formula, space group, method, cell volume per atom [A^3/atom], observed
RbAuCl4, C2/c, r2SCAN+rVV10, 28.1, volume 29.33 Å³/atom (diffraction)
monoclinic Na2CoSiO4, -, r2SCAN+U, 12.6, -
Mg2P7Br, P-31m, r²SCAN, 28.9, -
half-Heusler HfPtGe, -, r2SCANh, 19.1, -
Cs16Ag8Bi7IrBr48, I4/m, HSEsol, 34.4, -
La2Cu2In, P4/mbm, r²SCAN, 24.3, volume 24.39 Å³/atom (diffraction)
Y7InN7, I4/mmm, r²SCAN, 15.8, -
YZn2, Fd-3m, r²SCAN, 18.8, -
Sr7Ru12O36(O2)2, P-1, r²SCAN, 14.0, -
Sr6SnO8, Fm-3m, HSE, 17.3, -
Hf2Ti9SbO24, P2, HSE, 10.7, -
Hf3SnO8, C2/c, r²SCAN, 12.1, -
NaCaBiMoO6, P21, r²SCAN, 16.3, -
CuMg6Ni11O18, P-1, r2SCAN+U, 9.2, -
Na2Al2SnAs4, P-421m, r2SCAN+rVV10, 23.7, -
Zr3W2N6, R-3m, r²SCAN, 11.8, -